Computed values

Q: What does PBEsol give for Pd9InSb2 [P-3m1] (+4.5% shear deformation between [0001] and [1-100]) (remark: without LO-TO splitting)?
A: The highest-frequency Γ mode without LO–TO splitting is 211 cm-1.

Task: estimate the HSE06 result for ordered Ga0.4Al0.6P0.4Sb0.6 [R3m] (under an applied pressure of 1.5 GPa).
Answer: softest optical mode frequency at q = 0 (negative if unstable) 38.50 cm-1

Q: What does PBEsol give for Co2ZnSn [Fm-3m] ((110) biaxial strain, ε = +1.6%)?
A: The theoretical bandgap energy is 0.00 eV.

Task: estimate the r2SCAN result for Hf3Ni6Zn2Ga [Immm] (remark: without LO-TO splitting).
Answer: highest-frequency Γ mode without LO–TO splitting 211 cm-1

Task: estimate the r2SCAN result for Ti2Rh [I4/mmm] (remark: without LO-TO splitting).
Answer: highest-frequency Γ mode without LO–TO splitting 352 cm-1

As measured, unstrained ZnGeP2 (I-42d) has a highest zone-centre phonon of 399 cm⁻¹ (optical phonon spectroscopy).
Task: estimate the HSE06 result for chalcopyrite ZnGeP2 [I-42d] ((110)-plane biaxial strain: +1%, cell clamped out of plane) (remark: without LO-TO splitting).
Answer: highest-frequency Γ mode without LO–TO splitting 392 cm-1

Q: What does optB88-vdW give for BiGaSb2S6 [R3m]?
A: The direction-averaged hole mass m_h (harmonic mean) is 1.112 mₑ.

Task: estimate the r2SCAN result for ZrTiSi [I4/mmm].
Answer: mean atomic volume 17.6 Å^3/atom

Task: estimate the MACE-MPA-0 (machine-learned potential) result for TaNb5Te6 [P-62m] (remark: doubtful: it relaxed to a cell whose proportions differ from the given one's by over 8%).
Answer: G_H 58.53 GPa, polycrystalline Young's modulus (Hill) 154.2 GPa, maximum phonon frequency at Γ (simulation cell) 181.1 cm-1, VRH Poisson's ratio 0.317, speed of sound (longitudinal, polycrystalline) 4.833 km/s and v_t (polycrystal) 2.499 km/s

Task: estimate the r2SCAN+SOC result for FrLuS2 [P63/mmc].
Answer: m_e* 0.44 mₑ

Q: What does PET-OMat-S (machine-learned potential) give for TaCu2Al3 [P4/mmm]?
A: The mean atomic volume is 14.4 Å^3/atom.

Q: What does CAM-B3LYP+SOC give for K2InCl5 [C2]?
A: The mean atomic volume is 35.9 Å^3/atom.